First-principles data

PBE0 predicts that monoclinic In₆SbAs₄P in No. 8 (remark: doubtful: it includes the strain energy of another functional's geometry) has a formation energy referenced to the Cmc21 phases of In₃As₂P and In₃SbAs₂ of 3.035 meV per atom.
GGA-PBEsol gives B20 MnSi in No. 198 a magnetization M of 0.48 Bohr magnetons per atom. Experimentally, it has a saturation moment per atom of 0.2 μB (B20, spontaneous moment per Mn; helimagnetic in zero field).
r2SCAN+rVV10 gives a sheet of 2H-MoTe2 in P63/mmc (3 layers) a cleaving energy of 0.38 J m⁻².
rev-vdW-DF2 gives monoclinic Sn₂Ge₆Se₇S in No. 8 a conduction-band effective mass of 0.22 m_e.
PBE0 gives Bi2V2O7Cl in P1 (middle pair) (remark: doubtful) a calculated width of the largest electronic gap close to EF of 3.763 eV.
GGA-PBEsol predicts that Zn substituting for Cu in TiPtCuAl3 in Amm2 (16.7% Zn) has a unit cell dimension a of 3.890 Å, a unit cell dimension b of 3.688 Å, a lattice parameter c of 12.06 Å, an avg. dopant–NN distance (12 neighbors) of 2.749 Å and a lattice volume change on a per-atom basis of 0.472 %.
GGA-PBE gives Nb_Mo in hexagonal TaMoS₄ in No. 187 (biaxial ε∥ = -1.2% on (0001), doping level 1/4) (remark: doubtful) a density of states N(E) averaged over approximately EF ± 0.4 eV of 0.456 states/eV per atom.
PET-OMAD-S (machine-learned potential) predicts that the (010) surface of InAl2GaAs3Sb in Cm (8.3 Å film) has an E_surf of 0.60 J m⁻².
PW91 predicts that a (111)-oriented bcc Fe surface in No. 229 (7.3 Å thick film) has an E_vac − EF of 3.40 eV. Experiment gives it a work function of 4.81 eV ((111) face).
GGA-PBEsol gives neutral Hᵢ in B3 BeSe (54-atom supercell, Be-rich conditions) a formation enthalpy of 2.51 eV.
r²SCAN predicts that tetragonal CuIr in No. 123 (remark: doubtful: it includes the strain energy of another functional's geometry) has a mixing energy relative to Ir and Cu in the Fm-3m structure of 273.1 meV per atom.
TPSS gives monoclinic InBGa₄Al₆Sb₁₂ in No. 8 a calculated electronic band gap of 0.81 eV.
GGA-PBE gives monoclinic W₃Mo₂Si₁₀ in No. 12 (remark: doubtful: it includes the strain energy of another functional's geometry) a formation energy from the elements of -0.39 eV/atom.
r²SCAN gives a (101)-oriented tetragonal FeO surface in No. 131 (7.4 Å thick film) (remark: not the ground state) a DOS at the Fermi level of 0.452 states/eV per atom, a spin polarisation of the electronic states near the Fermi level of -26.40 % and a max. atomic spin moment ms of 3.364 μ_B.
r2SCAN+D3(BJ) predicts that trigonal Mg₂H₂O₃ in No. 164 has an atomic volume of 8.2 A^3/atom.
PET-OMAD-S (machine-learned potential) gives cubic RuRh₃ in No. 221 a compression modulus of 288 GPa.
HSE06@PBE predicts that a (001)-oriented anatase HfO₂ surface (13.1 Å thick film) has a calculated Eg (direct) of 5.590 eV. When bulk HfO2 (phase not stated) is measured, the smallest direct gap is 5.9 eV.
GFN1-xTB (tight binding) gives triclinic Ga₇Al₇Sb₂As₁₂ in No. 1 (pair in the close arrangement) a pair interaction energy E_int (negative values indicate attraction) of -0.051 eV.
PET-OMAD-S (machine-learned potential) predicts that tetragonal HfTiO₄ in No. 125 has an atomic volume of 10.2 A^3/atom.
GGA-PBEsol predicts that cubic ZnPb₃ in No. 221 has a ρ of 10.67 g/cm^3, a nearest-neighbor distance averaged over all atoms of 3.356 Å, a unit cell dimension a of 4.746 Å, an average nearest-neighbor distance around Pb (CN = 12) of 3.356 Å and an average nearest-neighbor distance around Zn (CN = 12) of 3.356 Å.
r²SCAN gives monoclinic Sn₄PbGeTe₆ in No. 12 an atomic volume of 31.8 A^3/atom.
rigid-ion Morse (force field) gives monoclinic SnTi₂O₆ in No. 5 (remark: doubtful) an atomic volume of 20.7 A^3/atom.
LDA predicts that a (10-10)-oriented WZ AlAs surface (3.4 Å thick film) has a nearest-neighbor distance averaged over all atoms of 2.381 Å, a distance between the top and bottom atomic planes of the slab of 1.720 Å and a minimum distance between any two atoms of 2.381 Å.
HSEsol gives a sheet of GaSe (under -1% of biaxial strain in its plane) a CBM depth below vacuum of 3.31 eV.